orthorhombic BaCuZn2Ga (space group Imm2)
functional: MACE-MPA-0 (machine-learned potential)
formation energy per atom: -0.21 eV atom⁻¹

orthorhombic PdAgC4N4 (space group Cmcm)
functional: r²SCAN+D3(BJ)
remark: without LO-TO splitting
highest phonon wavenumber at q = 0 (without LO–TO splitting): 2264 cm^-1

cubic NbIr7 (space group Fm-3m), lattice fixed to that of ZrIr7
functional: DFT-PBEsol
electron-phonon coupling constant λ: 0.474
mean free path l_e of conduction electrons at room temperature: 6.719 nm

SrCaZr2O6 (space group Pmc21)
functional: DFT-r2SCAN
remark: without LO-TO splitting
highest phonon wavenumber at q = 0 (without LO–TO splitting): 778 cm^-1

tetragonal CaGe2Zn2 (space group I4/mmm)
functional: DFT-HSE06
theoretical E_g: 0.00 eV

tetragonal FeCo2Al4 (space group I4/mmm)
functional: DFT-PBEsol
volume per atom: 12.7 Å³/atom

FrCs3Br4 (space group Cmmm), -1.5% biaxial strain in the (010) plane
functional: DFT-PBEsol
energy relative to the unstrained structure: 2.327 meV per atom
mean in-plane normal stress in the tension-positive convention: -0.551 GPa

trigonal AuSnBi (space group P3m1)
functional: PET-OMat-S (machine-learned potential)
bulk modulus: 42 GPa

Au3InSnBi (space group R3), +3.6% shear strain between [11-20] and [1-100]
functional: HISS+SOC
theoretical E_g: 0.00 eV

trigonal SrAu2AgAl2 (space group P-3m1)
functional: OFR2
formation energy per atom: -0.54 eV atom⁻¹

tetragonal Ti2NbBi (space group P4/mmm)
functional: DFT-PBEsol
volume per atom: 18.4 Å³/atom

tetragonal WPt2Ni (space group P4/mmm)
functional: DFT-PBEsol
D(E) averaged from about 0.4 eV below to about 0.4 eV above E_F: 1.301 states/eV per atom
degree of spin polarisation around E_F: 4.15 %
max. Γ phonon freq. (computed cell): 201.1 cm^-1
maximum site-projected spin moment: 0.313 μ_B

rhombohedral K2RbBiF6 (space group R3)
functional: SevenNet-l3i5 (machine-learned potential)
Debye temperature from elastic constants: 204.1 K

rhombohedral Bi2Te3 (space group R-3m)
functional: PET-MAD-S 1.6+D3(BJ) (machine-learned potential)
volume per atom: 35.0 Å³/atom
observed: volume = 33.95 Å³/atom (diffraction)

purple plague (AuAl2) (space group Fm-3m)
functional: DFT-PBEsol
remark: without LO-TO splitting
highest phonon wavenumber at q = 0 (without LO–TO splitting): 266 cm^-1

Nb3VGa2C2 (space group P3m1)
functional: DFT-HSE06
remark: doubtful: it includes the strain energy of another functional's geometry
formation energy per atom: -0.65 eV atom⁻¹

TiAuIn (space group F-43m)
functional: PET-OMAD-S (machine-learned potential)
G_H: 52.08 GPa
polycrystalline Young's modulus (Hill): 136.6 GPa
elastic stiffness c11: 170.9 GPa
elastic stiffness c12: 95.39 GPa
elastic stiffness c44: 64.60 GPa
Poisson's ratio (Voigt–Reuss–Hill average): 0.311

cubic LiH (space group Fm-3m)
functional: DFT-PBEsol
volume per atom: 7.9 Å³/atom
observed: volume = 8.45 Å³/atom (diffraction)

MnRu2Bi (space group Fm-3m), on the lattice of MnRu2Sb
functional: OFR2
net magnetization: 1.01 μ_B/atom

hexagonal MgTi2B6 (space group P6/mmm)
functional: DFT-PBEsol
D(E) averaged from about 0.2 eV below to about 0.2 eV above E_F: 0.201 states/eV per atom
G_H: 220.4 GPa
polycrystalline Young's modulus (Hill): 498.0 GPa
elastic stiffness c11: 591.1 GPa
elastic stiffness c12: 74.57 GPa
elastic stiffness c13: 73.22 GPa

cubic IrPdSi (space group F-43m)
functional: PET-OMAD-S (machine-learned potential)
remark: without LO-TO splitting
highest phonon wavenumber at q = 0 (without LO–TO splitting): 367 cm^-1

In2GaPAs2 (space group I-4m2)
functional: PET-MAD-S 1.6 (machine-learned potential)
remark: without LO-TO splitting
highest phonon wavenumber at q = 0 (without LO–TO splitting): 310 cm^-1

tetragonal SrHfPd2 (space group P4/mmm)
functional: DFT-r2SCAN
formation energy per atom: -0.63 eV atom⁻¹

tetragonal LaAuGa6 (space group P4/mmm)
functional: optB88-vdW
theoretical E_g: 0.00 eV